* Sn₃Pb₂Si₃ (space group P3m1), at 1 GPa: PET-OMAD-S (machine-learned potential) V/N 29 A^3/atom
* VMo₂NbO₈ (space group P2/m): PBEsol V/N 11 A^3/atom
* Ir₂Si₃ (space group P4̄c2): PBEsol V/N 14 A^3/atom
* HfWS₄ (space group C2/m): LAK DOS within ~0.2 eV of EF 0.496 states/eV per atom
* HfAlNbN₃ (space group P3m1): PBEsol V/N 10 A^3/atom
* cubic CsPbCl3 (space group Pm-3m), -3% biaxial strain in the (001) plane: PBEsol V/N 33 A^3/atom [observed: unstrained CsPbCl3 (Pm-3m): volume = 35.22 Å³/atom (diffraction)]
* Ta₃NbMo₂ (space group I4/mmm), (001) in-plane biaxial strain of +1%, no out-of-plane cell relaxation: LDA DOS within ~0.4 eV of EF 1.025 states/eV per atom
* PtNi₆Au (space group P4/mmm), (001) in-plane biaxial strain of -2.25%, no out-of-plane cell relaxation: PBEsol+DMFT maximum dynamically screened moment of a d shell in the paramagnetic state 0.334 μ_B, highest instantaneous on-site magnetic moment of the d electrons 1.042 μ_B, mass enhancement m*/m 2.059
* Hf₂CoNiSi₂Ge₂ (space group P1), P1 ordering, 50% unlike pairs: AM05 (remark: doubtful: it includes the strain energy of another functional's geometry) ΔHf -0.6 eV atom⁻¹
* RbCrVCl₆ (space group P3̄1c), +1.5% biaxial strain parallel to (0001): PBEsol V/N 28 A^3/atom
* CrRh (space group R3̄m): WC (remark: not the ground state; doubtful: it includes the strain energy of another functional's geometry) ΔHf 0.0 eV atom⁻¹
* AcCd₂BiO₆ (space group R3), R3 ordering, 40% unlike pairs: HSE06 ΔHf -1.6 eV atom⁻¹
* rocksaline MgMoN₂, +1.5% biaxial strain parallel to (0001): PBE0@PBE computed band gap Eg 1.6 eV
* β-PbO (space group Pbcm), +2.4% biaxial strain in the (100) plane: rev-vdW-DF2 average electron effective mass 0.34 m0
* vacancy-ordered double perovskite cesium hexabromotellurate, ε_[001] = +0.75%, uniaxial: r²SCAN computed min. direct gap 2.482 eV
* Co2NiSiO4 (space group Fmm2): HSE06 ΔHf -1.8 eV atom⁻¹
* Nb₅WC₃N₃ (space group P3m1), (101̄0) in-plane biaxial strain of -2.25%, no out-of-plane cell relaxation: PET-OMAD-S (machine-learned potential) ΔE vs. the undeformed cell 26.78 meV/atom, average in-plane stress (tensile positive) -18.75 GPa
* MnFe₂PdPt₂ (space group P4mm): r²SCAN (remark: not the ground state) magnetic moment per atom 1.9 μB per atom
* La₄PtO₈ (space group Cmmm): M06-HF computed band gap Eg 10.0 eV
* CsZnP (space group P6̄m2): BEEF-vdW ΔHf -0.4 eV atom⁻¹
* scandium(III) telluride (space group Fddd), (100) in-plane biaxial strain of +1.5%, no out-of-plane cell relaxation: HSE06 computed band gap Eg 0.8 eV
* Rh₅InAl₄ (space group P4/mmm): r²SCAN V/N 14 A^3/atom
* Rh₆SnPb (space group Cm): PBEsol V/N 15 A^3/atom
* TiS3 (space group P21/m), +4.5% shear strain between [010] and [001]: HSE06+D3 mean NN distance 2.224 Å, shortest center-to-vertex distance in the S coordination polyhedron 2.013 Å, maximum first-shell bond length around sulfur 2.631 Å